cesium copper trichloride (P6_122) by r2SCAN+rVV10 → cell volume per atom 26 Å³ per atom; vs experiment: volume 26.94 Å³/atom (diffraction)
Na2CrMoO4 (R-3m) by r2SCAN+U → volumetric mass density 4.91 g/cm³, energy relative to competing phases 20 meV per atom
lithium metathiogermanate (Cmc2_1) by r2SCAN+rVV10 → net magnetic moment μ 0.0 μB/atom
Li2NiO3 (C2/m) by r2SCAN+U → volumetric mass density 4.24 g/cm³
Lu2NiPt (Amm2) by r2SCAN → G-modulus 33 GPa, Young's modulus E 90 GPa
NiSb2O4 (P4_2/mbc) by r2SCAN+U → net magnetic moment μ 0.0 μB/atom
BAsH2 (P3m1) by r2SCAN → net magnetic moment μ 0.0 μB/atom
KYPb (Pnma) by r2SCAN → cell volume per atom 36 Å³ per atom
SmSb2Te (Cmcm) by r2SCAN → formation energy from the elements -0.8 eV per atom
K5AgO2I2 (Pbam) by r2SCAN → cell volume per atom 28 Å³ per atom
KHfReO6 (Ima2) by r2SCAN → volumetric mass density 5.42 g/cm³, energy relative to competing phases 140 meV per atom, atomisation energy per atom 6.03 eV per atom
Ba4FeO5 (P1) by r2SCAN+U → volumetric mass density 5.42 g/cm³, energy relative to competing phases 100 meV per atom
TaNbN (P31m) by PBEsol → cell volume per atom 13 Å³ per atom
MgNi2WN4 (I4/mmm) by r2SCAN linear response → paramagnetic Curie temperature θp from linear-response theory -648 K
BaFe2S4 (I422) by r2SCAN → net magnetic moment μ 0.0 μB/atom
La2CuNiO5 (C2/m) by r2SCAN → volumetric mass density 6.86 g/cm³, atomisation energy per atom 5.86 eV per atom